Formula & Symmetry & System & Functional & Remark & Result & expt. \\
\hline
AuTe2Cl & Cmcm & at 1.5 GPa & PBE & - & lattice constant a 4.088 Å; lattice constant b 12.13 Å; lattice constant c 8.699 Å; density 7.505 g/cm³; mean distance to the nearest neighbour 2.801 Å & AuTe2Cl (Cmcm): a = 4.02, b = 11.867, c = 8.773 Å (diffraction, on the paper's own axes) \\
AuBiO2 & P4mm & - & r²SCAN+D3(BJ) & doubtful & density of states within about 0.2 eV of the Fermi level 0.076 states/eV per atom & - \\
bcc Ti & - & - & PBE+SOC & - & density of states within about 0.2 eV of the Fermi level 2.178 states/eV per atom; mean Fermi velocity 3.115 10⁵ m/s & - \\
MgZnSe2 & Cm & -1.2% uniaxial strain along [001] & PBEsol & - & longest distance from Mg to its first shell of neighbours 2.575 Å; mean transverse strain 0.410 % & - \\
SnSiO4 & C2221 & - & HSE06 & - & computed smallest direct gap 4.745 eV & - \\
Mg5Cd2O7 & R-3m & - & MACE-MPA-0 (machine-learned potential) & without LO-TO splitting & highest zone-center phonon frequency 561 cm⁻¹ & - \\
Ac2ZnGe & Fm-3m & with the lattice vectors of Ac2ZnSn & PBEsol & - & density of states within about 0.2 eV of the Fermi level 0.971 states/eV per atom; mean Fermi velocity 3.631 10⁵ m/s; shear modulus (Hill average) 17.43 GPa; Young's modulus (Hill average) 44.89 GPa; elastic constant C11 55.54 GPa; elastic constant C12 24.97 GPa & - \\
Sc2Ge2Se5 & P-3m1 & - & optB88-vdW & - & hole mass (harmonic mean over directions) 0.510 m_e & - \\
BaCa2Bi2 & P-3m1 & - & GW (G0W0 from PBE) & - & computed smallest direct gap 1.903 eV & - \\
YBi2O4Cl & P4/mmm & biaxial ε∥ = +1.5%, (110) plane & LDA & - & computed band gap 1.29 eV & unstrained YBi2O4Cl (P4/mmm): band gap = 2.5 eV (powder, diffuse reflectance) \\
C & - & two-dimensional structure & PBE & - & work function 4.25 eV & - \\
Cu & Fm-3m & - & PBEsol & doubtful & longitudinal speed of sound in a polycrystal 5.246 km/s; transverse speed of sound in a polycrystal 2.572 km/s; elastic Debye temperature 384.0 K & longitudinal speed of sound = 5010 m/s (298 K, rolled), transverse speed of sound = 2.325 km/s (293 K), Debye temperature = 315 K (3-layer polytype, calorimetric, Debye curve matched to heat capacity at half of 3R) \\
PdCo2GeSi2 & P4mm & at 4 GPa & r2SCAN & - & largest spin moment on one atom 0.964 μB & - \\
LaYTa2O8 & P2 & - & r2SCAN & - & computed band gap 4.43 eV & - \\
AuIn & P4/mmm & uniaxially strained by +3% along [001] & MACE-MPA-0 (machine-learned potential) & - & lowest optical phonon at the zone centre (negative if imaginary) 53.72 cm⁻¹ & - \\
Zr3Nb3Ga2 & Pmm2 & with the lattice vectors of Ta3Nb3Ga2 & PBEsol & - & density of states within about 0.2 eV of the Fermi level 1.181 states/eV per atom & - \\